Calculated properties

MnCo3O4 (C2/m); DFT (PBEsol); unit-cell edge length a: 5.503 Å; lattice parameter b: 9.860 Å; length of lattice vector c: 2.797 Å
N3TiZr2 (#164), (10-10) surface, 10.9 Å film; DFT (PBEsol); E_vac − EF: 3.59 eV
CdGeSe3 (#160), two-dimensional crystal, 3 layers; rVV10 (remark: doubtful); E_vac − EF: 6.36 eV
CoAl (R-3m), (10-10) surface, 4.6 Å film; DFT (PBE); net spin moment: 0.40 Bohr magnetons per atom
Br2Cd, neutral missing bromine atom in a sheet, 36-atom cell, Br-rich; DFT (PBEsol) (remark: doubtful: it includes the strain energy of another functional's geometry); E_f: 3.54 eV
Cu2H2OS (#6), arsenic substitutional on sulfur, under +0.8% of biaxial strain in the (001) plane (on the ordered crystal's own axes), 1 in 4; PET-MAD-S 1.6+D3(BJ) (machine-learned potential) (remark: doubtful: it relaxed to a cell whose proportions differ from the given one's by over 8%); substitution energy: 1.04 eV
orthorhombic Cu2GeSe3 (Imm2), (010) surface, 5.9 Å film; DFT (r2SCAN); E_vac − EF: 5.00 eV
Zr4CAs4 (I4/mmm), (100) surface, 7.0 Å film; DFT (PBEsol); E_vac − EF: 4.21 eV
IrInBi (F-43m), Si substituting for Bi, 1 in 8; SevenNet-l3i5 (machine-learned potential); substitution energy: 0.00 eV
Ga3AsSb2 (Imm2), (100) surface, 6.3 Å film; DFT (PBEsol); surface formation energy: 0.61 J m-2
As3Ga2In (#44), (010) surface, 6.2 Å film; WC; VBM depth below vacuum: 4.98 eV
PtNiGe (Pmmn), (100) surface, 9.8 Å film; DFT (PBE) (remark: doubtful: it includes the strain energy of another functional's geometry); surface formation energy: 1.03 J m-2
rock-salt CTi (#225), (001) surface, 12.9 Å film; DFT (r2SCAN); surface formation energy: 1.78 J m-2; vs experiment: CTi (Fm-3m): mean surface energy = 1.19 J/m² (polycrystal)
Pb4Pt (#125), (101) surface, 6.7 Å film; r2SCAN+SOC (remark: doubtful: it includes the strain energy of another functional's geometry); surface formation energy: 0.36 J m-2
HfTiS4 (P3m1), V substituting for Ti, 1 in 4; r2SCAN+D3(BJ); unit-cell edge length a: 3.518 Å; length of lattice vector c: 11.67 Å; average distance from the dopant site to its 6 nearest neighbors: 2.417 Å; relative change in volume per atom: -0.796 %
AgInTe2 (#160), (11-20) surface, 4.7 Å film; PET-OMat-S (machine-learned potential); surface formation energy: 0.14 J m-2
fcc Li; DFT (PBE); near-Fermi-level density of states (DOS, window half-width ≈ 0.4 eV): 0.509 states/eV per atom; Drude plasma energy ħω_p averaged over directions: 6.653 eV; direction-averaged ρλ: 9.340 10⁻¹⁶ Ω m²; vs experiment: Li (Im-3m): plasma energy = 6.4 eV (Drude fit to optical data)
Ni2S2Tl, slab model of the (101) surface, about 7 Å thick; DFT (r2SCAN); E_vac − EF: 4.89 eV
As6Ga5In (#8), (010) surface, 6.2 Å film; DFT (PBE); VBM depth below vacuum: 5.06 eV
ordered GaTe0.5Se0.5 (#186), neutral missing selenium atom, 32-atom cell; PBE+D3(BJ); avg. 1NN radial relaxation around the defect (+ outward, − inward): -0.115 Å; maximum host-atom displacement Δr_max: 0.531 Å
In4As3Sb (R3m), Cd substituting for In (site 1 of 4), 25% Cd; DFT (LDA); calculated E_LUMO − E_HOMO: 0.000 eV
Cd4SSe2Te (#25); DFT (PBE); calculated density: 5.259 g/cm³; average nearest-neighbor distance ⟨dNN⟩: 2.653 Å; unit-cell edge length a: 4.412 Å; lattice parameter b: 8.844 Å; length of lattice vector c: 6.210 Å; avg. distance from S to its 4 NNs: 2.594 Å
Al2AsBP2 (#44), (100) surface, 7.3 Å film; DFT (PBE); calculated band gap Eg: 1.02 eV
rutile VO2 (P42/mnm), (100) surface, 4.5 Å film; SevenNet-l3i5 (machine-learned potential); surface formation energy: 0.86 J m-2
CoNiGeSi (Pmc21), (010) surface, 5.9 Å film; DFT (PBE); E_vac − EF: 4.29 eV
NbS2Se2W (#156), phosphorus substitutional on selenium (next to 3 Nb), 1 in 8; r2SCAN+D3(BJ); near-Fermi-level density of states (DOS, window half-width ≈ 0.4 eV): 0.360 states/eV per atom
CaSi2 (#12); DFT (r2SCAN); near-Fermi-level density of states (DOS, window half-width ≈ 0.4 eV): 0.247 states/eV per atom
AlAuNb6 (#200); DFT (LDA); heat of formation: -0.16 eV per atom
LT-GePtTi; DFT (PBEsol); unit-cell edge length a: 5.918 Å; calculated density: 10.11 g/cm³; average nearest-neighbor distance ⟨dNN⟩: 2.563 Å; min. internuclear distance: 2.563 Å; vs experiment: a = 5.935 Å (powder, diffraction)
TiAl2 (Cmmm), neutral Ti vacancy, 36-atom cell; DFT (PBEsol); avg. 1NN radial relaxation around the defect (+ outward, − inward): -0.032 Å; maximum host-atom displacement Δr_max: 0.114 Å
VSSe (P63mc), Cl substituting for S, 1 in 8; DFT (LDA) (remark: doubtful: it includes the strain energy of another functional's geometry); substitution energy: -0.39 eV
Al4SSe2Te (#156); LAK; calculated largest eigenvalue gap in the neighborhood of the Fermi level: 1.037 eV; calculated E_LUMO − E_HOMO: 1.037 eV